Simulation summary

rock-salt KCl (Fm-3m) was studied in GGA-PBEsol, where its isotropic Poisson ratio (VRH) equals 0.272, its polycrystalline longitudinal sound velocity equals 3.970 km/s, its S-wave velocity of the polycrystalline material equals 2.222 km/s and its Debye temperature ΘD from the average sound velocity equals 235.7 K. As measured, KCl (Fm-3m) has a Poisson's ratio of 0.274 (300 K, isotropic average from elastic constants), a longitudinal speed of sound of 3.945 km/s (rock salt, 295 K, Hill average from single-crystal elastic constants, ultrasonic pulse), a transverse speed of sound of 2.175 km/s (295 K, Voigt-Reuss-Hill average of measured elastic constants) and a Debye temperature of 230 K (approximate).